LaInTeSe (R3m) | DFT-PBEsol | E<sub>form</sub>: -1.15 eV per atom
PbHfO<sub>3</sub> (No. 99) | rSCAN | computed band-gap energy: 2.65 eV; vs lab value: PbHfO3 (perovskite, Pbam): band gap 3.4 eV (optical measurement)
V2NbSe4Te2 (P-6m2) | r²SCAN+rVV10 | magnetic moment: 0.34 Bohr magnetons per atom
Li<sub>4</sub>UO<sub>5</sub> (No. 87), +2.25% biaxial strain in the (001) plane, other dimensions held | N12 | lowest zone-center optical phonon frequency (negative if imaginary): 132.8 cm^-1 | ε<sub>∞</sub> (isotropic average): 4.125 | n<sub>avg</sub> (long-wavelength limit, mean over directions): 2.031 | optical anisotropy Δn (n<sub>e</sub> − n<sub>o</sub>): 0.085